With PET-OMat-S (machine-learned potential), we obtain for Rb2TeI6 [Fm-3m] (remark: without LO-TO splitting) a highest phonon wavenumber at q = 0 (without LO–TO splitting) of 154 cm⁻¹.
With r2SCAN+rVV10, we obtain for Li4CaCdSn2 [R-3m] (remark: doubtful: it includes the strain energy of another functional's geometry) a heat of formation of -0.42 eV/atom.
With r2SCAN, we obtain for HfTiGe2Si2 [F222] (-2.4% biaxial strain in the (001) plane) a mean atomic volume of 15.3 Å³/atom.
With PBE, we obtain for In2YAlN4 [Cm] a mean atomic volume of 15.1 Å³/atom.
Calculations on orthorhombic BiVSe₄ [Cmcm] with PBE (remark: doubtful: the gap is so narrow that the bands may be crossed or inverted) yield a calculated energy gap of 0.10 eV.
Calculations on orthorhombic AlB₃N₄ [Imm2] (under 2 GPa) with revPBE+D3(BJ) (remark: doubtful) yield an orientationally averaged effective hole mass (harmonic average) of 1.137 m_e.
Calculations on cubic CoNi₃Si₈ [Pm3̄m] (biaxial ε∥ = -1%, (111) plane) with PBE yield a mean atomic volume of 13.0 Å³/atom.
With HSE06@PBE, we obtain for CdZnS2 [P3m1] (-1% biaxial strain in the (0001) plane) a calculated energy gap of 2.41 eV.
Calculations on rhombohedral ordered Sn₀.₂₅Si₀.₇₅ [R3m] (under uniaxial strain of +0.5% in the [112̄0] direction) with GFN1-xTB (tight binding) yield a mean atomic volume of 24.2 Å³/atom.
Calculations on a sheet of GeS with PBEsol (remark: doubtful: it relaxed to a cell whose proportions differ from the given one's by over 8%) yield a VBM depth below vacuum of 4.55 eV.
Calculations on hexagonal PdCoNi [P6̄m2] with PBE yield a heat of formation of 0.10 eV/atom.
Calculations on trigonal PbZnSe₂ [P3m1] with r2SCAN+rVV10 yield a mean atomic volume of 29.2 Å³/atom.
Experiment gives GaN (phase not stated) at ambient pressure an electron mass of 0.2 m_e (weighted average over directions). With rev-vdW-DF2, we obtain for GaN [P63/mmc] (at 1.5 GPa) a conduction-band effective mass of 0.18 m_e.
Measurements on LaAlO3 (Pm-3m) find a volume of 11.08 Å³/atom (diffraction). With LAK, we obtain for cubic lanthanum aluminate [Pm3̄m] a mean atomic volume of 11.1 Å³/atom.
Calculations on SnSSe [Cc] with GLLB-SC yield a calculated Eg^dir of 2.912 eV.
When SrZrO3 (Pnma) is measured, the volume is 13.79 Å³/atom (diffraction). With r2SCAN, we obtain for tetragonal strontium zirconate a mean atomic volume of 13.9 Å³/atom.
Calculations on monoclinic NbW₂SnSi₅ [Cm] with r2SCAN yield a density ρ of 8.964 g/cm³, an average nearest-neighbor distance of 2.629 Å, a cell length a of 8.764 Å, a unit cell dimension b of 3.277 Å, a c-axis lattice parameter of 10.00 Å and a conventional-cell β of 111.8 deg.
With SCAN, we obtain for monoclinic TaSiC₂ [Pm] an electronic density of states near the Fermi level (within about 0.4 eV) of 0.321 states/eV per atom.
Calculations on rhombohedral SnGeO₃ [R32] with PBE (remark: without LO-TO splitting) yield a highest phonon wavenumber at q = 0 (without LO–TO splitting) of 583 cm⁻¹.
With PET-OMAD-S (machine-learned potential), we obtain for trigonal TaV₂WCN₃ [P3m1] a bulk modulus B of 321 GPa.
Calculations on wurtzite GaSb [P63mc] with WC yield a mean atomic volume of 28.6 Å³/atom.
When TaC (Fm-3m) is measured, the bulk modulus is 330 GPa (298 K, isothermal). With revPBE, we obtain for WC-type TaC [P-6m2] a bulk modulus B of 290 GPa.
With PBEsol, we obtain for HfTi3O8 [C222] (+3% biaxial strain in the (010) plane) a longest Ti bond length in the first coordination shell of 2.015 Å and a strain perpendicular to the (010) plane of -3.874 %.
As measured, Zr2Ni (I4/mcm) has a volume of 18.47 Å³/atom (diffraction). With PW91, we obtain for tetragonal Zr₂Ni [I4/mcm] a mean atomic volume of 18.4 Å³/atom.
With HSE06@PBE, we obtain for monoclinic ordered Ge₀.₅Sn₀.₂₅Si₀.₂₅O₂ [Pm] (biaxial ε∥ = -1%, (001) plane) a calculated Eg^dir of 3.750 eV.
Measurements on unstrained CdS (F-43m) find a volume of 24.81 Å³/atom (diffraction). Calculations on cubic cadmium sulfide [F4̄3m] (under uniaxial strain of +2% in the [111] direction) with SevenNet-l3i5 (machine-learned potential) yield a mean atomic volume of 26.4 Å³/atom.
With PBE, we obtain for Hf2Ti2TaN5 [R3m] a calculated energy gap of 0.00 eV.
Experiment gives WSi2 (I4/mmm) a highest zone-centre phonon of 450 cm⁻¹ (film, Raman scattering). Calculations on C11b tungsten disilicide (biaxial ε∥ = -2.4%, (001) plane) with PBE (remark: without LO-TO splitting) yield a highest phonon wavenumber at q = 0 (without LO–TO splitting) of 431 cm⁻¹.
Calculations on rhombohedral CoNiAl₃ [R3m] (biaxial ε∥ = -3%, (0001) plane) with PBEsol yield an electronic density of states near the Fermi level (within about 0.2 eV) of 0.869 states/eV per atom, a spin polarization near the Fermi level of -43.39 %, a largest local magnetic moment (spin contribution) of 1.142 μ_B, an E_strained − E_unstrained of 13.01 meV per atom and an average in-plane stress (tensile positive) of -5.850 GPa.
Calculations on tetragonal YRh₂Si₂ [I4/mmm] with WC yield an electronic density of states near the Fermi level (within about 0.2 eV) of 0.448 states/eV per atom.
With MACE-MPA-0 (machine-learned potential), we obtain for Ga5Al5C6As2 [P3m1] a bulk modulus B of 117 GPa.
Calculations on Li2SbPO6 [R-3] with LDA yield an orientationally averaged effective hole mass (harmonic average) of 2.106 m_e.